Calculated properties

When Pt3Ag (Pm-3m) is measured, the volume is 14.83 Å³/atom (diffraction).
Q: What does HISS give for Pt3Ag [P-6m2]?
A: The cell volume per atom is 15.5 Å³ per atom.

Task: estimate the LDA+U result for FePTe [P21/c].
Answer: cell volume per atom 15.8 Å³ per atom

Task: estimate the mBEEF result for tetragonal La₂RhPd [No. 123].
Answer: cell volume per atom 23.4 Å³ per atom

Measurements on unstrained Rh (Fm-3m) find a volume of 13.75 Å³/atom (diffraction).
Q: What does MEAM (force field) give for hexagonal Rh [No. 194] (biaxially strained by -1% in the (0001) plane)?
A: The cell volume per atom is 13.5 Å³ per atom.

Q: What does LDA give for monoclinic Cu₂CdSiSTe₂Se [No. 8]?
A: The cell volume per atom is 23.2 Å³ per atom.

Q: What does r2SCAN+D3(BJ) give for monoclinic ordered BiSeI₀.₂₅Br₀.₅Cl₀.₂₅ [No. 8]?
A: The cell volume per atom is 32.9 Å³ per atom.

Q: What does LDA give for tetragonal Nb₃IrPd₂ [No. 123]?
A: The cell volume per atom is 15.4 Å³ per atom.

Task: estimate the optB88-vdW result for cubic Si₄GeC₃ [No. 215] (biaxially strained by +1.6% in the (001) plane).
Answer: cell volume per atom 13.2 Å³ per atom